Formula	Symmetry	System	Theory	Remark	Result	measured
triclinic Na2SnI4	P-1	gap: HSE06, wavelength: 589, thickness: 500	r2SCAN	-	calculated EP at the smallest direct gap 2.99 eV	-
hexagonal SrO	P6_3/mmc	-	r2SCAN	without LO-TO splitting	top zone-centre optical mode 478 cm-1	SrO (Fm-3m): highest zone-centre phonon = 224 cm⁻¹
KC4N3	R-3c	-	r2SCAN	-	net spin moment 0.00 μ_B/atom	-
monoclinic LiBrCl2	C2/m	-	r2SCAN+rVV10	-	calculated direct gap Eg^dir 1.99 eV	-
rhombohedral Mg2RhH7	R-3m	-	r2SCAN	-	crystal density 2.63 g cm⁻³; atomization energy per atom 2.83 eV/atom	-
rhombohedral ZrPI	R-3m	-	r2SCAN	-	m*_DOS,e 3.04 m0; smallest principal electron effective mass from r2SCAN 0.76 m0; splitting between the lowest and next conduction bands at the conduction band minimum 0.00 eV; m*_DOS,h 0.51 m0; mh* along the lightest direction 0.51 m0; highest hole effective mass in any crystal direction 0.71 m0	-
tetragonal RbAg4Te3	P4/mmm	element: Rb	PET-MAD, harmonic (on a structure that the potential relaxed and DFT didn't)	-	lowest zone-center optical phonon frequency (MLIP, imaginary shown as negative) 34 cm-1; highest zone-centre mode wavenumber from an ML force field neglecting LO/TO splitting 129 cm-1; lowest cell-doubling zone-boundary phonon frequency (MLIP, imaginary modes shown as negative) 15 cm-1; most negative phonon frequency (MLIP, 0 if no imaginary modes) 0 cm-1; highest phonon wavenumber calculated with a machine-learning force field 139 cm-1; MLIP-predicted mean phonon wavenumber 78 cm-1	-
rhombohedral Li2Ca5Hf10N16	R-3m	-	r2SCAN+rVV10	-	lowest principal plasma energy 0.07 eV; integrated solar absorptance A_sol of an optically flat surface 57 %; quasi-static Q_LSPR (−ε1/ε2) at 633 nm 0.00; spectral reflectance at 633 nm 18 %; light transmittance τv of a layer of thickness 10 nm under daylight illumination 88 %; reflectance difference between polarizations at 633 nm 35 points	-
tetragonal BaOsPF	P4/nmm	-	r2SCAN	-	heat of formation -2.07 eV/atom	-
Ti2AlC MAX phase	P63/mmc	-	a learned potential, at 300 K with vibrations, on a structure that the potential relaxed and DFT didn't	-	mean atomic volume at T = 300 K from a machine-learned force field with lattice vibrations 13.89 Å^3/atom	-
tetragonal Ba(N3)F	P4/nmm	-	r2SCAN	-	crystal density 3.97 g cm⁻³; E_compound − E_competing phases 58 meV per atom; atomization energy per atom 4.86 eV/atom	-
ZrOSe	R-3m	-	r2SCAN+rVV10	-	crystal density 5.73 g cm⁻³; E_compound − E_competing phases 55 meV per atom; atomization energy per atom 6.47 eV/atom	-